When Cd2ZnF6 in Immm is calculated with LDA, the volume is 11.8 A^3/atom.

When wurtzite ZnO in P63mc is calculated with PBE, the volume is 12.2 A^3/atom. When it is measured, the volume is 11.80 Å³/atom (diffraction).

We ran PBE on orthorhombic CoRhAs in Pnma, #62 and found that its volume is 13.2 A^3/atom. Measurements on CoRhAs (Pnma) find a volume of 12.99 Å³/atom (diffraction).

When AgIn2 in I4/mmm (at 2 GPa) is calculated with PBE, the volume is 22.3 A^3/atom. Measurements on AgIn2 (I4/mcm) at ambient pressure find a volume of 22.17 Å³/atom (diffraction).

We ran PBEsol on trigonal In3Ag6Au5 in P3m1, #156 (-1.5% biaxial strain parallel to (0001)) and found that its volume is 17.7 A^3/atom.

We ran SevenNet-l3i5 (machine-learned potential) on orthorhombic ZrHf3O8 in Cmmm, #65 and found that its volume is 11.0 A^3/atom.

We ran MACE-MPA-0 (machine-learned potential) on cubic Mn3Ge in Pm-3m, #221 and found that its volume is 12.3 A^3/atom.

We ran PET-OMAD-S (machine-learned potential) on Ga5P2As2Sb in R3m (+1.5% biaxial strain in the (0001) plane) and found that its volume is 23.2 A^3/atom.